First-principles data

Crystal & Symmetry & Case & Method & Calculated energy gap [eV] & lab value \\
\hline
AgK2Cs3Sb2 & R-3m & - & DFT-HSE06 & 1.60 & - \\
WBaN3(010) slab & C2/m & 3.9 Å film & DFT-r2SCAN & 1.01 & - \\
AuPdSc2(110) slab & P4/mmm & 7.0 Å film & HISS & 0.00 & - \\
GaIn5TeSe5 & Cm & - & SCAN & 0.70 & - \\
barite (BaSO4) & - & (100) surface, 8.8 Å film & DFT-HSE06 & 6.23 & - \\
CaCu9Cd2 & - & (100) film, about 8 Å thick & N12-SX & 0.00 & - \\
Mn4YSi2(110) slab & Cmmm & 14.7 Å film & DFT-HSE06 & 0.00 & - \\
Zn3MgS4(010) slab & Cm & 5.8 Å film & r2SCAN+D3(BJ) & 3.34 & Zn0.75Mg0.25S (alloy, P63mc): band gap = 3.95 eV (film, 300 K, optical transmission) \\
PtPd6Ag2 & C2/m & (100) surface, 4.1 Å film & DFT-HSE06 & 0.00 & - \\
Co8Ga & I4/mmm & (001) surface, 5.2 Å film & DFT-PBEsol & 0.00 & - \\
Sc4CoPd2Zn & R-3m & (10-10) surface, 6.6 Å film & DFT-HSE06 & 0.00 & - \\
AlNi7(100) slab & I4/mmm & 8.7 Å film & DFT-HSE06 & 0.00 & - \\